Computed values

Compound	Symmetry	experiment	Functional	Remark	Result
Ag2 In2 S6 Si1	#9	density 4.443 g/cm³ (monoclinic, calculated from X-ray cell)	DFT (r2SCAN)	-	energy above hull 0.0 meV/atom; cohesive energy 3.63 eV/atom; density 4.34 g/cm³
As1 S2	#5	-	r2SCAN+rVV10	-	energy above hull 16 meV/atom; cohesive energy 3.20 eV/atom; density 3.28 g/cm³
Ag2 Ga1 In1 Se2 Te2	#5	-	r2SCAN+rVV10	-	energy above hull 24 meV/atom; cohesive energy 3.20 eV/atom; density 5.86 g/cm³; formation energy with spin-orbit coupling -0.392 eV/atom
holmium orthochromite (HoCrO3)	#62	-	r2SCAN+U	4f levels left out	energy above hull 0.0 meV/atom; density 8.13 g/cm³; net moment without 4f moments 0.00 μB per formula unit
silver zinc iodide (Ag2ZnI4)	#31	-	r2SCAN+rVV10	-	energy above hull 7 meV/atom; cohesive energy 2.41 eV/atom; density 5.38 g/cm³; formation energy with spin-orbit coupling -0.419 eV/atom
Al2 Ga1 O12 P3	#5	-	DFT (r2SCAN)	-	energy above hull 0.0 meV/atom; cohesive energy 5.69 eV/atom; density 2.93 g/cm³
monoclinic BaCO3	P21/m	BaCO3 (Pnma): density 4.3 g/cm³ (synthetic)	DFT (r2SCAN)	-	energy above hull 15 meV/atom; cohesive energy 6.07 eV/atom; density 4.18 g/cm³
Mg2CdSeS2	Cmc21	-	r2SCAN+rVV10	-	energy above hull 59 meV/atom; cohesive energy 3.62 eV/atom; density 3.45 g/cm³
La3 Mo1 O7	#31	-	r2SCAN+U	-	energy above hull 6 meV/atom; density 6.32 g/cm³
Ce1 Na2 S3	#12	-	DFT (r2SCAN)	-	energy above hull 0.0 meV/atom; cohesive energy 4.29 eV/atom; density 3.34 g/cm³
gadolinium fluoride sulfate (Gd(SO4)F)	#62	-	DFT (r2SCAN)	-	energy above hull 0.0 meV/atom; cohesive energy 5.45 eV/atom; density 4.72 g/cm³
SrP8N14	Cmcm	-	DFT (r2SCAN)	-	energy above hull 0.0 meV/atom; cohesive energy 4.85 eV/atom; density 3.27 g/cm³
orthorhombic calcium bismuth tantalate	-	-	DFT (r2SCAN)	-	energy above hull 0.0 meV/atom; cohesive energy 6.04 eV/atom; density 8.55 g/cm³; formation energy with spin-orbit coupling -2.537 eV/atom
Ag2 O8 Pd1 S2	#2	-	DFT (r2SCAN)	-	energy above hull 0.0 meV/atom; cohesive energy 3.99 eV/atom; density 4.62 g/cm³
K2NiF4-type Rb2MgF4	-	-	DFT (r2SCAN)	-	energy above hull 0.0 meV/atom; cohesive energy 4.33 eV/atom; density 3.98 g/cm³
MoTe2	P-6m2	MoTe2 (P21/m): formation enthalpy -84 kJ/mol, or -0.2902 eV/atom (powder, 298.15 K, quoted from O'Hare and Hope); MoTe2 (P63/mmc): cohesive energy 4.05 eV per atom (heats of formation), density 7780 kg/m³	r2SCAN+rVV10	-	energy above hull 8 meV/atom; cohesive energy 3.97 eV/atom; density 7.46 g/cm³; formation energy with spin-orbit coupling -0.289 eV/atom
O12 Y1 Zr5	#1	-	DFT (r2SCAN)	-	energy above hull 87 meV/atom; cohesive energy 7.29 eV/atom; density 5.77 g/cm³
antarcticite (CaCl2·6H2O)	-	density 1.71 g/cm³ (antarcticite, specific gravity)	r2SCAN+rVV10	-	energy above hull 0.0 meV/atom; cohesive energy 3.72 eV/atom; density 1.80 g/cm³
KCoPO4·H2O	#7	-	r2SCAN+U	-	energy above hull 1 meV/atom; density 3.18 g/cm³
Ba3 In2 O5 Te1	#123	-	DFT (r2SCAN)	-	energy above hull 0.0 meV/atom; cohesive energy 4.78 eV/atom; density 6.48 g/cm³; formation energy with spin-orbit coupling -2.291 eV/atom
ordered BeTe0.75Se0.25	#115	-	DFT (r2SCAN)	-	energy above hull 28 meV/atom; cohesive energy 3.62 eV/atom; density 4.87 g/cm³; formation energy with spin-orbit coupling -0.546 eV/atom
Ba1 Ga3 La1 O7	#35	-	DFT (r2SCAN)	-	energy above hull 0.0 meV/atom; cohesive energy 5.54 eV/atom; density 5.49 g/cm³
lutetium dititanate (Lu2Ti2O7)	#12	Lu2Ti2O7 (Fd-3m): density 7290 kg/m³	DFT (r2SCAN)	-	energy above hull 21 meV/atom; cohesive energy 7.04 eV/atom; density 5.94 g/cm³
Mn1 P1 Rb1	#129	-	r2SCAN+rVV10	-	energy above hull 0.0 meV/atom; cohesive energy 3.27 eV/atom; density 3.94 g/cm³